1. Mg5ZnS2Te4 (Cm): PBEsol computed E_g^dir 1.690 eV
2. BaSrGe2Se4 (P2/m), on the lattice of BaSrSn2Se4: PBEsol computed E_g^dir 1.286 eV
3. PbZnSSe (R3m), on the lattice of HgZnSSe: HSE06 computed E_g^dir 1.609 eV
4. PdTeO3 (P2_1/m): HSE06 computed E_g^dir 2.425 eV, median optical transition energy 7.085 eV
5. Cd4HgS4Te (Cm), -0.8% biaxial strain in the (001) plane: r2SCAN computed E_g^dir 0.520 eV
6. rhombohedral S (R-3), -2.25% biaxial strain in the (11-20) plane: r2SCAN+D3(BJ) computed E_g^dir 2.204 eV
7. UBi2O6 (P-3m1): HSE06 computed E_g^dir 3.141 eV
8. CH6BF4N3 (R3m), at 2 GPa: HSE06+D3 computed E_g^dir 7.444 eV, reciprocal of the direction-averaged inverse hole effective mass 3.135 m₀ [expt.: CH6BF4N3 (R3m) at ambient pressure: optical gap 6.42 eV (UV transmission cut-off edge)]